DFT results

With GGA-PBEsol, we obtain for Ti_Hf (4-fold site) in Hf3Ge2 in P4/mbm (1 out of 18) a density of states within about 0.4 eV of the Fermi energy of 0.649 states/eV per atom. With GGA-PBE, we obtain for neutral Al_i in Al3As2Sb in I-4m2 (30-atom host supercell) a calculated largest gap near E_F of 0.644 eV and a calculated E_gap (HOMO-LUMO) of 0.000 eV. With GGA-PBEsol, we obtain for neutral Te_Se in a sheet of Sb2SeTe2 (35-atom host supercell) (remark: doubtful) an ionization energy of 5.35 eV. With DFT-LDA, we obtain for Cu_Pt in Mg2PtSi in P63/mmc (1 out of 8) a substitutional energy of 2.58 eV. Experimentally, GaSe (P-6m2) has an ionisation energy of 5.4 eV (ultraviolet photoemission in ultrahigh vacuum). Calculations on a 2D sheet of 3R-gallium monoselenide (2 monolayers) with r2SCAN+rVV10 yield an ionization energy of 5.74 eV. Experiment gives Ga0.5In0.5Sb (alloy, F-43m) a band gap of 0.34 eV. With HSE06+D3(BJ)-ATM, we obtain for CuPt-ordered InGaSb2 a calculated VBM–CBM gap of 0.00 eV. Calculations on the (11-20) face of InGaN2 in P3m1 (6.8 Å slab) with PET-OMAD-S+D3(BJ) (machine-learned potential) yield a γ_surf of 1.75 J m⁻². Calculations on neutral V_K in KZnLaH6 in P3m1 (54-atom host supercell) with GGA-PBEsol yield an average outward movement of the atoms coordinating the defect site of -0.001 angstrom and a largest host-atom relaxation distance of 0.108 angstrom. With GGA-PBE, we obtain for CdAl7 in P2/m a density of states within about 0.4 eV of the Fermi energy of 0.412 states/eV per atom, a Hill shear modulus of 17.55 GPa and a Young's modulus E in the Hill approximation of 48.52 GPa. Experimentally, Fe (Im-3m) has an ordered moment of 2.2 μB (bcc, for Fe, 0 K, neutron diffraction). Calculations on bcc elemental iron with AM05 yield a density of states within about 0.2 eV of the Fermi energy of 0.933 states/eV per atom, an average electron speed at the Fermi level of 4.123 10⁵ m/s, a spin polarisation in the vicinity of the Fermi level of 46.30 % and a maximum local spin moment of 2.123 μB. Experimentally, unstrained MoTe2 (2H, P63/mmc) has a = 3.519, c = 13.964 Å (slightly Te-deficient, MoTe2-x with x 0.01 to 0.1). Calculations on 2H-molybdenum(IV) telluride in P63/mmc ((0001) biaxial strain, ε_∥ = +1%) with rev-vdW-DF2 yield a unit cell dimension a of 3.570 angstrom and a cell parameter along the c axis of 13.99 angstrom. With PBE+D4, we obtain for neutral O_i in Te6O11Br2 in Cmcm (38-atom supercell, referenced to the pure elements) (remark: doubtful: it includes the strain energy of another functional's geometry) a formation enthalpy of 1.99 eV. Calculations on neutral Bi_Te (site 3 of 6) in BiSb5Se3Te6 in P1 (30-atom supercell, referenced to the pure elements) with PET-OMat-S+D3(BJ) (machine-learned potential) yield a formation enthalpy of 0.40 eV. Calculations on the (111) face of fluorite-type nickel disilicide (12.6 Å slab) with SevenNet-0 (machine-learned potential) yield a γ_surf of 0.76 J m⁻². Calculations on Sc substituting for Zr (4-fold site) in Zr3GeO8 in I-42m (1 in 6) with r2SCAN meta-GGA yield a unit cell dimension a of 5.029 angstrom, a cell parameter along the c axis of 10.45 angstrom, an avg. dopant–NN distance (4 neighbors) of 2.067 angstrom and a change in average atomic volume of -0.007 %. With GGA-PBEsol, we obtain for vanadium(II) selenide in P63/mmc (remark: not the ground state) a calculated VBM–CBM gap of 0.00 eV.